Formula	Symmetry	Case	Theory	Remark	Result	observed
TiRe₃S₅Te₃	P3m1	-	rVV10	-	mean density of states in a window of roughly ±0.4 eV centred on E_F 0.852 states/eV per atom; G_Hill 13.26 GPa; E_Hill 35.99 GPa; elastic stiffness coefficient c11 70.98 GPa; elastic stiffness coefficient c12 49.45 GPa; elastic stiffness coefficient c13 22.98 GPa	-
Cd₂SnSiP₄	I-4	-	GGA-PBEsol	doubtful	average electronic part of the relative permittivity 11.81; mean κ_lat (T = 300 K) 11.68 W/(m K); κ_L perpendicular to c at 300 K 12.13 W/(m K); c-axis κ_lat at 300 K 10.78 W/(m K); average lattice thermal conductivity of the isotopically pure crystal at 300 K 12.11 W/(m K); mean long-wavelength refractive index 3.437	-
TaCu₂Al	Fm-3m	-	PET-OMat-S (machine-learned potential)	-	polycrystalline longitudinal sound velocity 4.583 km s⁻¹; polycrystalline shear wave velocity 1.915 km s⁻¹; elastic Debye temperature θ_D 266.4 K	-
Ti₂CuPdAl₂	C2/m	-	HSE06 hybrid DFT	-	volume 15.2 Å3/atom	-
Cd7S4Te3	R3m	-	PET-OMat-S (machine-learned potential)	without LO-TO splitting	highest-frequency Γ mode without LO–TO splitting 273 1/cm	-
NbSiC₂	R3m	-	PBEsol+DMFT	-	largest long-lived d-shell local moment in the paramagnetic state 0.066 Bohr magnetons; largest instantaneous d-shell moment m_inst 1.627 Bohr magnetons; ratio of the quasiparticle effective mass to the band mass 1.059	-
ZnSe	Fm-3m	+3% biaxial strain in the (001) plane, other dimensions held	TPSS	-	mean density of states in a window of roughly ±0.2 eV centred on E_F 0.342 states/eV per atom; ⟨v_F⟩ 4.185 10⁵ m/s; energy relative to the unstrained structure 7.065 meV/atom; direction-averaged in-plane stress σ_ip (positive for tension) 4.616 GPa	-
NbMoN	Pmn2₁	-	GGA-PBEsol	without LO-TO splitting	highest-frequency Γ mode without LO–TO splitting 620 1/cm	-
BaSrGe	F-43m	-	PET-MAD-S 1.6+D3(BJ) (machine-learned potential)	without LO-TO splitting	highest-frequency Γ mode without LO–TO splitting 128 1/cm	-
Nb6RuAu	Pm-3	-	HSE06 hybrid DFT	without LO-TO splitting	highest-frequency Γ mode without LO–TO splitting 290 1/cm	-
Cu₂In₂STe₃	C2	-	MACE-MPA-0 (machine-learned potential)	-	lowest zone-centre optic mode frequency (negative when imaginary) 54.22 1/cm	-
AlB₂N₃	P3m1	pressure: 1.5 GPa	GGA-PBEsol	-	volume 7.3 Å3/atom	-
InAl₂BAs₄	Amm2	-	GGA-PBEsol	-	lowest zone-centre optic mode frequency (negative when imaginary) 35.01 1/cm	-
In₅PSb₄	R3m	biaxially strained by +1.5% in the (0001) plane	GGA-PBEsol	without LO-TO splitting	highest-frequency Γ mode without LO–TO splitting 287 1/cm	-
Cd₂ZnSe₃	I-4m2	pressure: 1.5 GPa	HSE06 hybrid DFT	-	computed lowest direct band-gap energy E_dir 1.762 eV	Cd2ZnSe3 (alloy, P63mc) at ambient pressure: band gap 1.99 eV (295 K, photoluminescence)
FePt₂Ni	P4/mmm	biaxially strained by +0.5% in the (001) plane	PET-OMat-S (machine-learned potential)	-	volume 13.7 Å3/atom	-
La₂AsTe	R-3m	-	HSE06 hybrid DFT	without LO-TO splitting	highest-frequency Γ mode without LO–TO splitting 174 1/cm	-
CaMg5Se6	C2/m	+1% biaxial strain in the (100) plane	GGA-PBEsol	without LO-TO splitting	highest-frequency Γ mode without LO–TO splitting 310 1/cm	-
CdMgSSe	Cm	-	r2SCAN meta-GGA	-	density ρ 4.001 g/cm^3; mean nearest-neighbour distance 2.521 Å; lattice parameter a 15.39 Å; unit-cell parameter b 4.180 Å; lattice constant c 7.241 Å; lattice parameter β (conventional cell) 118.0 °	-
PtNi₇	Fm-3m	-	GGA-PBEsol	-	formation energy per atom -0.02 eV atom⁻¹	-
CoBiS	Pmn2₁	biaxially strained by +0.75% in the (010) plane	SevenNet-l3i5 (machine-learned potential)	-	energy relative to the unstrained structure 0.750 meV/atom; direction-averaged in-plane stress σ_ip (positive for tension) 0.865 GPa	-
GaAl₂B₂As₅	R3m	-	optB88-vdW	-	volume 19.7 Å3/atom	-
HgAlSeI	P3m1	-	BEEF-vdW	-	electron band mass 0.25 m₀	-
Ti₃Cr₂Si₂C₇	R3m	-	HSE06 hybrid DFT	-	largest atomic spin magnetic moment 2.143 Bohr magnetons	-